1T-hafnium disulphide by PBE+D3(BJ) => unit cell dimension a 3.598 Å, lattice parameter c 5.755 Å, crystal density 6.243 g/cm3, mean NN distance 2.536 Å, shortest center-to-vertex distance in the Hf coordination polyhedron 2.536 Å, maximum first-shell Hf–neighbour separation r_max 2.536 Å [experiment: a = 3.63, c = 5.86 Å (1T layered), density 6.03 g/cm³]
Tl3ScC3 (space group P63/mmc) by PET-OMat-S (machine-learned potential) => B_0 83 GPa
titanium diselenide (space group P42/nmc), with the lattice vectors of ZrSe2 by DFT-PBEsol => mean NN distance 2.610 Å, ⟨d_NN⟩ (Ti site, 8-fold coordination) 2.849 Å
NbBiPb2O6 (space group Pmm2) by DFT-PBE (remark: doubtful) => hole effective mass (harmonic mean over directions) 1.459 m_e
TiHfSr2O6 (space group Amm2), biaxially strained by -1% in the (001) plane by DFT-PBEsol (remark: doubtful) => m_e* 2.25 m_e
ZnBeTe2 (space group P3m1) by AM05 => hole effective mass (harmonic mean over directions) 0.305 m_e
HfZr3S8 (space group C222) by DFT-r2SCAN => ΔH_f -1.71 eV per atom
PbHfSrBaO6 (space group F-43m), with the lattice vectors of BaSrHfTiO6 by DFT-r2SCAN => theoretical smallest direct gap 4.409 eV